Computed values

According to Stillinger-Weber (force field), Cd2SeS (R3m) has a volume of 26.2 Å³/atom.
According to DFT-LDA, NbWS4 (#8) has a density of states within about 0.2 eV of the Fermi level of 0.460 states/eV per atom.
At the DFT-LDA level, Ta6Cr7 (#166) (lattice fixed to that of W6Cr7) shows a density of states within about 0.4 eV of the Fermi level of 0.879 states/eV per atom.
At the PET-OMat-S (machine-learned potential) level, Zn4InGaO7 (#194) ((0001)-plane biaxial strain: -1.2%) shows a volume of 12.2 Å³/atom.
At the GGA-PBE level, hcp elemental magnesium shows a volume of 22.8 Å³/atom. As measured, it has a volume of 23.24 Å³/atom (diffraction).
According to GGA-PBEsol, Sc2GaAlO6 (P-6m2) has a formation energy of -3.09 eV/atom.
At the LAK level, Mg3SiSe (#156) (remark: doubtful: it includes the strain energy of another functional's geometry) shows a formation energy of -0.34 eV/atom.
According to DFT-LDA, alpha-gallium sesquioxide (#167) ((0001)-plane biaxial strain: +0.5%) has a computed smallest direct gap of 2.362 eV. Experimentally, unstrained Ga2O3 (α (corundum), R-3c) has a smallest direct gap of 5.3 eV.
At the PBE+D3(BJ) level, CsLiCu2I6 (#119) (under 1.5 GPa) (remark: doubtful: the gap is so narrow that the bands may be crossed or inverted) shows a computed smallest direct gap of 0.222 eV.
At the DFT-LDA level, Ge2Sc2Te5 (#164) (uniaxial [0001] strain of +1.5%, laterally clamped) shows a computed smallest direct gap of 0.859 eV.
At the rev-vdW-DF2 level, InBNAs (Cm) shows a density of states within about 0.2 eV of the Fermi level of 0.391 states/eV per atom and a mean Fermi velocity of 4.870 10⁵ m/s.
At the GGA-PBE level, B1 lead monotelluride shows a volume of 35.7 Å³/atom. In the lab, it shows a volume of 29.18 Å³/atom (diffraction).
According to LAK, SiNbAlC (#164) has a density of states within about 0.2 eV of the Fermi level of 0.380 states/eV per atom.
According to GGA-PBE, SbGaP2 (#156) has a density of 4.046 g/cm³, a mean distance to the nearest neighbour of 2.472 Å, a lattice constant a of 3.866 Å, a lattice constant c of 16.07 Å and a mean distance from the Sb site to its 4 nearest neighbours of 2.826 Å.
According to PET-OMat-S (machine-learned potential), Ta3Ni8Al (R3m) has a volume of 12.6 Å³/atom.
According to r2SCAN meta-GGA, MnFe2Ge (#166) ((0001)-plane biaxial strain: +3%) has a density of states within about 0.4 eV of the Fermi level of 0.901 states/eV per atom, a spin polarisation near the Fermi level of -37.86 % and a largest spin moment on one atom of 3.333 μB.
At the PET-OMAD-S (machine-learned potential) level, AuTe2I (#51) (+3% shear deformation between [010] and [100]) shows an energy relative to the unstrained cell of 0.766 meV/atom and a shear stress of 0.242 GPa.
At the r2SCAN meta-GGA level, SrZrPt4 (F-43m) (+1.5% biaxial strain in the (110) plane) shows a density of states within about 0.2 eV of the Fermi level of 0.428 states/eV per atom.
According to DFT-LDA, Ni4SiGeO8 (#216) ((001) in-plane biaxial strain of -4.5%, no out-of-plane cell relaxation) has a computed band gap of 0.38 eV.
At the GGA-PBE level, HfZr5N6 (#187) ((11-20)-plane biaxial strain: -1.2%) shows a lattice constant a of 3.162 Å, a lattice constant c of 16.27 Å, a density of 8.391 g/cm³, a mean distance to the nearest neighbour of 2.262 Å, a shortest distance from N to its first shell of neighbours of 2.248 Å and a longest distance from N to its first shell of neighbours of 2.299 Å.
According to MACE-MPA-0 (machine-learned potential), TiMoSi2 (#25) ((001)-plane biaxial strain: -0.75%) (remark: doubtful: it relaxed to a cell whose proportions differ from the given one's by over 8%) has an energy relative to the unstrained cell of 1.609 meV/atom and a mean in-plane stress, positive in tension of -2.408 GPa.
According to vdW-DF-cx, BaMnPbBi (#44) has a net magnetic moment of 0.01 μB/atom.
At the revPBE level, Pt2In3Ga (P-4m2) (at 4.5 GPa) shows a density of states within about 0.2 eV of the Fermi level of 0.398 states/eV per atom.
According to PBE+D3, Ga2B3N4As (R3m) has a density of states within about 0.2 eV of the Fermi level of 0.134 states/eV per atom.
According to GGA-PBE, Hf4O7Te (#25) (remark: doubtful: the gap is so narrow that the bands may be crossed or inverted) has a computed band gap of 0.08 eV.
According to r2SCAN meta-GGA, a sheet of WTe2 (tungsten(IV) telluride) (-0.5% in-plane biaxial strain) has an electron affinity of 3.67 eV.
At the DFT-LDA level, AlB3N3P (#25) (remark: doubtful) shows a mean electron effective mass of 0.59 m_e.
According to DFT-LDA, Cd2Zn3SeTe4 (#44) has a hole mass (harmonic mean over directions) of 0.163 m_e.
According to GGA-PBEsol, Ti2ZrSnO8 (#82) (uniaxial [001] strain of +2.4%, laterally clamped) has a computed smallest direct gap of 2.393 eV.
According to PET-MAD-S 1.6 (machine-learned potential), ZrSi3Ge4 (#8) (remark: without LO-TO splitting) has a highest zone-center phonon frequency of 401 cm-1.
According to optB88-vdW, CdSnO2 (#99) has a computed band gap of 0.96 eV.
According to HSE06 hybrid DFT, ScGe2SbTe5 (P3m1) has a computed smallest direct gap of 0.614 eV.